Calculated properties

## ordered Ge0.25Si0.75O2 (space group P3221)
DFT-r2SCAN results
theoretical density: 3.07 g/cm3
energy relative to the most stable decomposition products: 22 meV/atom
atomization energy per atom: 6.08 eV atom⁻¹

## La2CoMnO6(121) surface (space group C2/m)
DFT-r2SCAN results
surface energy γ: 1.35 J/m2

## Sr2ZrPt7Ge3 (space group I-4m2)
DFT-r2SCAN results
atomic volume: 19.1 Å3/atom

## TbTe (space group Fm-3m)
DFT-r2SCAN results
atomic volume: 29.3 Å3/atom
measured: volume 28.89 Å³/atom (diffraction)

## HgGa4Sb4Te (space group R3m)
DFT-r2SCAN results
max. principal κ_L (300 K, BTE, r2SCAN): 4.81 W m⁻¹ K⁻¹

## Ta2NbMoTe8 (space group Pm)
DFT-r2SCAN results
middle principal plasma frequency normalised by the highest: 0.47
solar absorptance of a flat surface: 57 %
quasi-static Q_LSPR (−ε_1/ε_2) at 1550 nm: 0.00
power reflection coefficient at 1550 nm: 51 %
difference in %R between polarizations (λ = 1550 nm): 22 points

## InGa2N3 (space group Cmc21)
DFT-HSE06 results
assured hole density-of-states effective mass (HSE06): 1.97 m0

## AgIn3As2Se2 (space group P-4m2)
DFT-HSE06 results
computed E_gap: 0.49 eV

## Cs5BiO (space group Immm)
HSE06+D3 results
computed E_gap: 0.84 eV

## ordered MgSnAs0.5P1.5 (space group C2)
DFT-r2SCAN results
B_0: 60 GPa

## ordered CdTe0.25S0.75 (space group R3m)
Boltzmann equation in r2SCAN+rVV10 results
Wigner coherence term as a fraction of the total lattice thermal conductivity at 300 K (r2SCAN, Boltzmann transport): 2.68 %
lattice thermal conductivity anisotropy ratio κ_max/κ_min at 300 K (BTE, r2SCAN): 1.58
lattice thermal conductivity along the least conductive direction at 300 K (BTE, r2SCAN): 2.70 W m⁻¹ K⁻¹
r2SCAN Boltzmann-equation mean phonon linewidth relative to frequency at 300 K: 1.80 %
average κ_L at 300 K (BTE, r2SCAN): 3.74 W m⁻¹ K⁻¹

## CuAlTeS (space group Cc)
DFT-HSE06 results
magnetic moment: 0.00 μB/atom

## CaMg2P2 (space group P-3m1)
an optimally tuned hybrid (PBE-based) results
computed energy difference ΔE_g between the smallest direct and fundamental band gaps using the optimally tuned (OT) hybrid: 1.13 eV
tuned short-range exact-exchange mixing parameter: 26.6 %
⟨r²⟩ − ⟨r⟩² of the Wannier function used for tuning: 3.03 Å²

## TiNb2O6 (space group P321)
PBEsol+U results
remark: without LO-TO splitting
highest optical phonon frequency at Γ: 792 1/cm

## Y2Zr2Rh (space group I4/mmm), start: r²SCAN
G₀W₀@r2SCAN results
hot-electron lifetime at 2 eV (G0W0): 3.2 fs
inelastic mean free path (IMFP) of 2 eV electrons from G₀W₀: 0.8 nm
hot-hole lifetime at 2 eV (G0W0): 2.4 fs
inelastic scattering length of holes at 2 eV in the G0W0 approximation: 1.0 nm
inelastic mean free path (IMFP) of 5 eV electrons from G₀W₀: 0.4 nm

## OsPS(100) surface (space group P21/c)
DFT-r2SCAN results
workfunction: 4.98 eV